Calculations on NaFeBr4 (P-42c, no. 112) with r²SCAN+U+rVV10 yield an average volume per atom of 34.9 Å³ per atom.
Calculations on Y2IrSn (P4/mmm, no. 123) with DFT (r2SCAN) yield an average volume per atom of 23.4 Å³ per atom.
With DFT (r2SCAN), we obtain for Sc2MgP2 (P4/mbm, no. 127) an average volume per atom of 17.8 Å³ per atom.
Experimentally, Pt3Bi2S2 (I213) has a volume of 21.25 Å³/atom (diffraction). With DFT (r2SCAN), we obtain for Pt3Bi2S2 (I213, no. 199) an average volume per atom of 21.9 Å³ per atom.
Calculations on ZnInF5 (C2/c, no. 15) with DFT (r2SCAN) yield an average volume per atom of 13.5 Å³ per atom.
With DFT (r2SCAN), we obtain for (NH4)2NaRh(NO2)6 (Fm-3, no. 202) an average volume per atom of 9.7 Å³ per atom.
With DFT (r2SCAN), we obtain for Sc2Mn3Si (C2, no. 5) an average volume per atom of 16.4 Å³ per atom.
With r²SCAN+rVV10, we obtain for ZnIn2Se2S2 (P1, no. 1) an average volume per atom of 25.2 Å³ per atom.
Calculations on Na3Mg2NpSe6 (C2/m, no. 12) with DFT (r2SCAN) yield an average volume per atom of 23.7 Å³ per atom.
Calculations on Mg2Au4ZnIn (R-3m, no. 166) with DFT (r2SCAN) yield an average volume per atom of 17.6 Å³ per atom.
Calculations on K4NdAc3S8 (R-3m) with r²SCAN+rVV10 yield an average volume per atom of 29.9 Å³ per atom.
With DFT (r2SCAN), we obtain for AcMg2NbN4 (Pmn21) an average volume per atom of 15.4 Å³ per atom.